- TiSnS4, slab cut parallel to the (110) plane, around 8 Å in thickness, indices relative to the ordered structure's axes, outermost S exchanged for Se: LDA conduction band minimum below the vacuum level 5.76 eV
- stishovite (SiO2) (P42/mnm), Sb substituting for Si, 1 in 8: PET-OMat-S+D3(BJ) (machine-learned potential) substitutional energy 7.29 eV
- beta-NaFeO2-type ZnGeN2: HSE06@PBE theoretical band gap 3.00 eV [observed: band gap 3.4 eV (beta-NaFeO2-type orthorhombic, powder, UV-vis diffuse reflectance)]
- Nb2Mn (P-3m1, no. 164): PBE C13 161.0 GPa, C33 220.1 GPa, C44 89.07 GPa, VRH Poisson's ratio 0.348, polycrystalline P-wave velocity 5.693 km/s, shear sound speed (polycrystalline) 2.749 km/s
- W2Se3Te (Cm), V substituting for W (site 1 of 3), 1 in 8: rVV10 substitutional energy -0.45 eV
- half-Heusler TiCoSb (F-43m, no. 216), neutral Ti vacancy defect (Vac_Ti), simulation box of 24 atoms: r²SCAN mean radial displacement of the defect's first coordination shell (positive outward) 0.004 Å, maximum atomic displacement in the host lattice 0.024 Å
- (001) anti-rutile Ti2N surface, 7.5 Å slab: LDA (remark: doubtful: it includes the strain energy of another functional's geometry) surface energy per unit area 3.19 J m⁻²
- CoNiSi4 (P4/mmm, no. 123): PET-OMat-S (machine-learned potential) mean atomic volume 12.9 Å^3/atom
- ScSn3 (P63/mmc), (0001) surface, 8.4 Å film: r²SCAN (remark: doubtful) DOS within ~0.2 eV of EF 0.670 states/eV per atom
- (100) BaFe2PAs surface (I4mm, no. 107), 7.7 Å slab: r²SCAN (remark: doubtful) theoretical band gap 0.00 eV
- (100) LaRhSi3 surface (I4mm, no. 107), 4.2 Å slab: r²SCAN ⟨dNN⟩ 2.537 Å, separation of the film's two opposite outermost atomic planes 2.368 Å, smallest interatomic separation 2.366 Å
- CuCrSnS4 (Imma, no. 74), Hf at the Sn position (Hf_Sn), substituted fraction x = 1/4: HSE06 theoretical largest gap near EF 0.987 eV, theoretical gap between the highest occupied and lowest unoccupied levels 0.987 eV, total spin magnetic moment of the cell 0.000 μB, maximum site-projected spin moment 2.984 μB [observed: undoped CuCrSnS4 (cubic, Fd-3m): band gap 0.9 eV]
- WMoSSe3 (Pmn2_1, no. 31): PBE+D3(BJ) heat of formation -0.71 eV/atom
- (11-20) WC-type TaN surface, 5.9 Å slab: PBE work function 4.38 eV [observed: TaN (phase not stated): work function 4.3 eV (film, approximate, gate metal)]
- WSSe (P-3m1, no. 164), two-dimensional crystal, N = 4 layers: LDA conduction band minimum below the vacuum level 3.88 eV
- In3AlB2N6 (P31m): HSE06@PBE theoretical band gap 1.82 eV
- CdAs, slab cut parallel to the (010) plane, t ≈ 8 Å, outermost As atoms replaced with Sb: PBEsol ⟨dNN⟩ 2.624 Å, geometric thickness (center to center of the outermost atoms) 5.929 Å, nearest-neighbour separation between a substitutional atom and the host film 2.675 Å
- Rb4B4Se9S3 (P1, no. 1): PBEsol mean atomic volume 25.5 Å^3/atom
- (001) rock-salt SrO surface (Fm-3m, no. 225), 13.0 Å slab: PBE surface energy per unit area 0.51 J m⁻²
- 2H-WSe2, Cl at the Se position (Cl_Se), 1-in-16 doping, with -0.5% equibiaxial strain parallel to (0001): PBE+D3(BJ) unit-cell parameter a 3.264 Å, lattice constant c 12.77 Å, ⟨dNN⟩ (dopant site, 3-fold coordination) 2.499 Å, change in cell volume per atom -0.317 %
- PdPb2 (I4/mcm, no. 140): PBEsol DOS within ~0.2 eV of EF 0.484 states/eV per atom
- PtPdNi2Si4 (Pm, no. 6), neutral Si antisite on the Pt site (Si_Pt), simulation box of 32 atoms: PBE mean radial displacement of the defect's first coordination shell (positive outward) 0.000 Å, maximum atomic displacement in the host lattice 0.205 Å
- anatase-type ZrO2 (I41/amd), neutral Zr vacancy, 30-atom cell: LDA total spin magnetic moment of the cell 4 μB, maximum site-projected spin moment 0.500 μB
- In2AlP2As (P3m1, no. 156): PET-OMAD-S+D3(BJ) (machine-learned potential) bulk modulus 71 GPa